DFT results

Within GGA-PBE, SiO2 [I4/mcm] is found to have an atomic volume of 14.9 Å3/atom. Measurements on SiO2 (P3121) find a volume of 12.56 Å³/atom (diffraction).
Ga2B3P5O20 [C2, no. 5] was studied in r2SCAN meta-GGA, where its atomic volume equals 12.0 Å3/atom.
Within r2SCAN meta-GGA, LiV3O6 [Pnnm] is found to have an atomic volume of 9.2 Å3/atom.
Within r²SCAN+U+rVV10, LiVO(PO4) [P1, no. 1] is found to have an atomic volume of 10.4 Å3/atom.
Within r2SCAN meta-GGA, CeNi2Al [P63/mmc, no. 194] is found to have an atomic volume of 16.7 Å3/atom.
Within r2SCAN meta-GGA, CdGaBO4 [I-4] is found to have an atomic volume of 11.7 Å3/atom.
NbMo2Si6 [I4/mmm, no. 139] (NSP calculation) was studied in r2SCAN meta-GGA, where its atomic volume equals 13.8 Å3/atom.
Gd2Cu4Ga5P9 [R3m] was studied in r2SCAN meta-GGA, where its atomic volume equals 18.8 Å3/atom.
Within optB86b-vdW, β-GaTe is found to have an atomic volume of 30.8 Å3/atom. Experiment gives GaTe (C2/m) a volume of 29.94 Å³/atom (diffraction).
Within r2SCAN meta-GGA, FeClF2 [P42/mnm, no. 136] is found to have an atomic volume of 15.1 Å3/atom.
Within r2SCAN meta-GGA, OsNF2 [Cc, no. 9] is found to have an atomic volume of 13.0 Å3/atom.
Within r2SCAN meta-GGA, RbCdZrF7 [Cmcm, no. 63] is found to have an atomic volume of 16.1 Å3/atom.
RbCu2I2Br [Cmcm, no. 63] was studied in r²SCAN+rVV10, where its atomic volume equals 31.7 Å3/atom.
KHg2-type SrAl2 was studied in r2SCAN meta-GGA, where its atomic volume equals 25.1 Å3/atom.
Within r2SCAN meta-GGA, Ba3PBr3 [Pmmm] is found to have an atomic volume of 41.0 Å3/atom.
Within r2SCAN meta-GGA, zircon-type PaSiO4 is found to have an atomic volume of 13.0 Å3/atom.